According to DFT-LDA, SrBaF4 (P4/mmm) has an electron band mass of 0.53 mₑ.

According to PET-OMat-S (machine-learned potential), TiCo2Al2 (I4/mmm, tetragonal) has a ΔEf of -0.3 eV per atom.

At the PET-OMat-S (machine-learned potential) level, ordered Ga0.75Al0.25Sb (Pm, monoclinic) shows an average volume per atom of 30 Å³/atom.

At the DFT-LDA level, Ni6SbTe2 (I4mm, tetragonal) (+1% biaxial strain in the (110) plane) shows an out-of-plane strain ε⊥ for the (110) orientation of -1.165 %.

According to GLLB-SC, 2H-SiC (P6_3mc, hexagonal) (-1.5% uniaxial strain along [11-20]) has an electron band mass of 0.37 mₑ. In the lab, unstrained SiC (α, P63mc) shows an electron mass of 0.6 m_e (averaged effective mass).

According to HSE06@PBE, Li2TaNbO6 (C2) (-0.5% uniaxial strain along [010]) has a theoretical E_gap of 5.8 eV.

At the HSE06@PBE level, Zn4Te3S (P-43m) (-2.4% biaxial strain in the (001) plane) shows a theoretical E_gap of 1.8 eV.

At the LDA (VWN) level, InS (P63/mmc) (started as wurtzite) (remark: doubtful: it includes the strain energy of another functional's geometry) shows a structural energy difference relative to the P63/mmc form of 185.5 meV per atom.

At the DFT (PBEsol) level, ordered GaP0.8As0.2 (R3m, rhombohedral) (remark: doubtful: it includes the strain energy of another functional's geometry) shows a ΔEf of -0.4 eV per atom.

According to DFT (PBEsol), ordered Ga0.75Al0.25N (Amm2, orthorhombic) has a static εr of 10.

According to DFT (PBEsol), LiCo2AlO4 (C2/m, monoclinic) has a D_calc of 5.319 g/cm³, a mean nearest-neighbour (NN) spacing of 1.959 Å, a unit cell dimension a of 10.99 Å, a cell length b of 2.794 Å, a lattice parameter c of 4.813 Å and a conventional-cell β of 114.3 deg.

According to DFT (PBEsol), hcp Ru (P63/mmc) (+2.25% biaxial strain in the (0001) plane, other dimensions held) has a lowest optical-branch frequency at the BZ center (negative for an imaginary mode) of 188.0 1/cm.

According to SevenNet-0 (machine-learned potential), Ni6BSi2 (P-62m) (+1% biaxial strain in the (0001) plane) has a strain energy per atom of 0.774 meV per atom and a direction-averaged in-plane stress σip (positive for tension) of 1.219 GPa.

At the GW (G0W0 from PBE) level, cubic AlP shows a theoretical lowest direct band-gap energy E_dir of 4.213 eV. Experiment gives it a smallest direct gap of 3.6 eV (cubic, 4.2 K, at Γ point).

According to SevenNet-0 (machine-learned potential), La3ScO6 (R-3) has an average volume per atom of 17 Å³/atom.

At the PET-OMat-S+D3(BJ) (machine-learned potential) level, WS2 (P63/mmc) (+1.5% uniaxial strain along [1-100]) (remark: without LO-TO splitting) shows a top zone-centre optical mode of 434 1/cm. As measured, unstrained WS2 (P63/mmc) has a highest zone-centre phonon of 438.3 cm⁻¹ (powder, 300 K, infrared reflectance).

At the B3LYP level, Sc2GaAlO6 (Cm) (on the lattice of In2GaAlO6) shows a theoretical lowest direct band-gap energy E_dir of 4.835 eV.

At the DFT (PBEsol) level, LiBiV4O12 (P-1, triclinic) (at 10 GPa) shows a theoretical lowest direct band-gap energy E_dir of 1.203 eV.

According to PBE+SOC, ordered Sn0.375Si0.125Ge0.5 (P3m1, trigonal) has an average volume per atom of 28 Å³/atom.

According to SCAN, ordered Mg0.5Zn0.5Te (P-4m2, tetragonal) has a hole effective mass (harmonic mean over directions) of 0.314 mₑ.

According to DFT (PBE), ordered AlAs0.5Sb0.5 (P-4m2, tetragonal) has a θD^el of 325.9 K.

According to PET-OMat-S (machine-learned potential), InScAl2N4 (Pm) has a K0 of 153 GPa.

According to MACE-MPA-0 (machine-learned potential), Ca2SnTiO6 (P4/mmm, tetragonal) has a lowest optical-branch frequency at the BZ center (negative for an imaginary mode) of -156.9 1/cm.

According to DFT (PBE), PbBi (P4/mmm, tetragonal) has a density of states within about 0.2 eV of the Fermi energy of 0.527 states/eV per atom and a mean Fermi speed of 11.01 10⁵ m/s.